Simulation summary

B1 americium monophosphide, (110) surface plane, 8.0 Å thick film
functional: DFT-PBEsol
mean NN distance: 2.730 angstrom
film thickness (nucleus to nucleus): 5.865 angstrom
shortest nearest-neighbor distance: 2.718 angstrom

Ge2Sb2SeTe4 (Cm, #8), (010) surface plane, 8.9 Å thick film
functional: DFT-HSE06
computed E_gap: 0.5 eV
lab value: Ge2Sb2SeTe4 (alloy, R-3m): band gap = 0.59 eV (film, FTIR reflectance and ellipsometry)

tetragonal Pt3Al (P4/mbm, #127), point defect Sc(Al), 1 out of 8
functional: DFT-PBEsol
substitutional energy: -1.2 eV

Ti4Fe (I4/m), (100) surface, 10.6 Å film
functional: DFT-r2SCAN
mean NN distance: 2.484 angstrom
film thickness (nucleus to nucleus): 9.618 angstrom
shortest nearest-neighbor distance: 2.390 angstrom

Fe7CoB4 (Amm2, #38)
functional: DFT-PBEsol
near-Fermi-level density of states (DOS, window half-width ≈ 0.4 eV): 0.867 states/eV per atom
spin polarization near the Fermi level: -8.55 %
largest single-site spin moment (m_max): 1.858 μ_B

Zr4TiZn (Cmmm, #65)
functional: r²SCAN+SOC
heat of formation: 0.0 eV atom⁻¹

cadmium(II) selenide (P4_2/mnm, #136), (001) surface plane, 10.8 Å thick film
functional: DFT-HSE06
IP: 6.2 eV
lab value: CdSe (P63mc): ionisation energy = 6.65 eV

TiNi4P2 (P42/mnm), (001) surface, 3.5 Å film
functional: SOGGA
near-Fermi-level density of states (DOS, window half-width ≈ 0.2 eV): 1.027 states/eV per atom

Mn4GaGe (Cmcm, #63)
functional: optPBE-vdW
net magnetic moment μ: 1.9 Bohr magnetons per atom

Ta5W4Ru, (110)-cut slab, about 9 Å thick, with cobalt in place of the outermost ruthenium
functional: vdW-DF2
near-Fermi-level density of states (DOS, window half-width ≈ 0.2 eV): 0.824 states/eV per atom

HfAuIn (I4/mmm, #139), (110) surface plane, 4.8 Å thick film
functional: DFT-r2SCAN
mean NN distance: 2.765 angstrom
film thickness (nucleus to nucleus): 2.649 angstrom
shortest nearest-neighbor distance: 2.705 angstrom

cubic FeHfF6
functional: DFT-HSE06
largest single-site spin moment (m_max): 3.754 μ_B

Zn6S5Se (Cm, #8), point defect Br(S) (site 3 of 5), 1 out of 15
functional: DFT-r2SCAN
unit-cell parameter a: 6.721 angstrom
lattice parameter b: 3.881 angstrom
lattice parameter c: 19.17 angstrom
average bond length at the dopant site (4 nearest neighbors): 2.662 angstrom
ΔV/V (per-atom volumes): 3.027 %

LaRhSn3 (I4mm, #107), (100) surface plane, 9.5 Å thick film
functional: HISS+SOC
computed E_gap: 0.0 eV

Ni3Cu (R-3m, #166), (11-20) surface plane, 3.7 Å thick film
functional: BEEF-vdW
net magnetic moment μ: 0.5 Bohr magnetons per atom

Nb8Sn (I4/mmm, #139), (100) surface plane, 9.8 Å thick film
functional: DFT-PBEsol
near-Fermi-level density of states (DOS, window half-width ≈ 0.2 eV): 1.228 states/eV per atom

LaRhGa (P6_3/mmc, #194), (11-20) surface plane, 8.7 Å thick film
functional: PET-OMAD-S (machine-learned potential)
remark: doubtful: the cells may differ in a second way, such as a distortion that only some of them made, so their differences needn't come from the stated change
surface energy: 1.1 J m-2

In2Ga2S3Te (Pm), Pb substituting for In (6-fold site), 1 in 8
functional: DFT-r2SCAN
substitutional energy: 1.0 eV

GeCr2VSe2S4 (P1, #1)
functional: DFT-HSE06
largest single-site spin moment (m_max): 2.999 μ_B

La4Fe4Si3Ge5 (Cm, #8)
functional: BEEF-vdW
near-Fermi-level density of states (DOS, window half-width ≈ 0.4 eV): 0.606 states/eV per atom

Y2RhGa3 (P6_3/mmc, #194), (10-10) surface plane, 9.4 Å thick film
functional: DFT-r2SCAN
computed E_gap: 0.0 eV

Zr2Ni3Sn2 (R3m), neutral Sn vacancy (7-fold site), 28-atom cell
functional: DFT-HSE06
near-Fermi-level density of states (DOS, window half-width ≈ 0.4 eV): 0.292 states/eV per atom

RuIr3 (P6_3/mmc, #194), point defect Ni(Ir), 1 out of 18
functional: DFT (LDA)
near-Fermi-level density of states (DOS, window half-width ≈ 0.4 eV): 1.115 states/eV per atom

Ga3AlN4 (Pmm2, #25), point defect Si(N) (next to 1 Al and 3 Ga), 1 out of 16
functional: DFT-HSE06
computed HOMO-LUMO gap: 0.845 eV
M_tot per cell: 1 μ_B
largest single-site spin moment (m_max): 0.245 μ_B